| compound | space group | functional | result | expt. |
|---|---|---|---|---|
| La2YRh4Ge3 | P-4m2 | DFT-r2SCAN | optical absorption per unit volume of a small spherical particle in water between 400 and 700 nm 13 μm²/μm³; optical absorption per unit volume of a small spherical particle in water between 700 and 1350 nm 6.5 μm²/μm³ | - |
| NiIr | C2/m | DFT-r2SCAN | unscreened Drude ħω_p 5.69 eV; minimum Drude plasma frequency over polarization directions 3.93 eV; plasmonic quality factor −ε_1/ε_2 at 633 nm 0.76; solar absorptivity of the opaque material 23 %; visible transmittance T_vis at a film thickness of 10 nm 12 %; spectral width of the hyperbolic regime 0.00 eV | - |
| RbMnTiSe3 | P21/m | r²SCAN+rVV10 | b-axis hole effective mass 1.7 m0; m* of holes at 3° from the a-axis 32 m0 | - |
| Sc4GeSiC2 | P-6m2 | DFT-r2SCAN | enthalpy of formation -0.69 eV atom⁻¹ | - |
| PbGdF5 | C2/c | DFT-r2SCAN | distance between the nearest gadolinium and fluorine atoms 2.28 angstrom; distance between the nearest lead and fluorine atoms 2.53 angstrom | - |
| RhCu5Zn6 | Cmmm | DFT-r2SCAN | second-order elastic constant C44 91.5 GPa; second-order elastic constant C55 91.4 GPa; second-order elastic constant C66 60.0 GPa | - |
| Pb2CmSbO6 | C2/c | DFT-r2SCAN | Pb 6s orbital occupancy per atom 1.8; band center ε_6s − E_VBM of occupied Pb states -5.89 eV; Pb 6p orbital occupancy per atom 0.9; band center ε_6p − E_VBM of occupied Pb states -3.07 eV; Cm 6d electron count per atom (filled states) 1.3; ε_6d − E_VBM (Cm, occupied states) -3.89 eV | - |
| Fr2NaGdF6 | Fm-3m | DFT-r2SCAN | E above hull 0.0 meV/atom; density ρ 6.33 g/cc; heat of formation with spin-orbit effects included -3.511 eV atom⁻¹ | - |
| BaMg11Au | C2/m | DFT-r2SCAN | interband ε_2 at 3 eV 5.4; interband ε_2 at 5 eV 1.5 | - |
| Ca2Pd2Sn | Fdd2 | DFT-r2SCAN | interband ε_2 at 0.5 eV 63; interband ε_2 at 0.75 eV 56; interband ε_2 at 1 eV 46; interband ε_2 at 1.25 eV 35; interband ε_2 at 1.5 eV 24; interband ε_2 at 2 eV 14 | - |
| LiRaP | Pnma | r²SCAN+rVV10 | E above hull 0.0 meV/atom; cohesion energy 3.28 eV atom⁻¹; density ρ 5.33 g/cc; heat of formation with spin-orbit effects included -0.998 eV atom⁻¹ | - |
| V2FeGe | P21/m | DFT-r2SCAN | Ge 4p orbital occupancy per atom 3.3; E_F-referenced center of mass of the occupied Ge 4p partial DOS -4.04 eV | - |
| LaCo4Ga | P6/mmm | DFT-r2SCAN | shortest Co–Co distance 2.43 angstrom; distance between the nearest cobalt and gallium atoms 2.60 angstrom; distance between the nearest lanthanum and cobalt atoms 2.80 angstrom | - |
| NaTl3Pa2S6 | C2/m | r²SCAN+rVV10 | density of electronic states at ε_F 0.37 per eV per atom | - |
| InHfSbO6 | P-31c | DFT-r2SCAN | bulk modulus B 170 GPa | - |
| YBiSe3 | P21/m | r²SCAN+rVV10 shifted to the HSE06 gap | index of refraction at 589 nm along a principal axis tilted 27° from a 3.38; refractive index for 589 nm light polarised parallel to the b-axis 3.70; refractive index at 589 nm at 38° to the c axis 3.81 | - |
| digallium trisulfide | R-3m | DFT-HSE06 | theoretical minimum direct energy gap 1.44 eV; theoretical electronic band gap E_g with SOC included 1.01 eV | Ga2S3 (Cc): band gap = 3.4 eV; Ga2S3 (monoclinic, Cc): band gap = 3.05 eV (single crystal, 300 K, thermoreflectance) |
| barium indium oxide | I-42m | DFT-r2SCAN | average atomic basin volume of barium from Bader analysis 25.1 Å³; average atomic basin volume of indium from Bader analysis 13.9 Å³; average atomic basin volume of oxygen from Bader analysis 15.7 Å³ | - |
| Sr2Ag4InGa3 | P-4m2 | DFT-r2SCAN | Ga 4s orbital occupancy per atom 1.5; E_F-referenced center of mass of the occupied Ga 4s partial DOS -6.19 eV; Ga 4p orbital occupancy per atom 2.6; E_F-referenced center of mass of the occupied Ga 4p partial DOS -2.27 eV | - |
| LuAgSn | P63mc | DFT-r2SCAN | shear modulus μ 44.2 GPa; modulus of elasticity in tension 112 GPa; Poisson's ratio ν 0.27; density ρ 9.76 g/cc; bulk modulus 79.7 GPa; A_U 0.23 | - |
| Sr2PdPt | P21/m | DFT-r2SCAN | density of states at the Fermi level with spin-orbit coupling 0.17 per eV per atom | - |
| Ba2AgAl3Ge4 | P-4m2 | DFT-r2SCAN | interband ε_2 at 3 eV 18; interband ε_2 at 5 eV 6.6 | - |
| Ca2RhTiO6 | P21/c | DFT-r2SCAN | theoretical VBM-to-CBM gap of the insulating spin channel 1.65 eV | - |
| NH4CH2O2N | Ibam | r²SCAN+rVV10 | b-axis hole effective mass 4.9 m0; m_h* along a 27 m0; effective mass of holes in the c direction 28 m0 | - |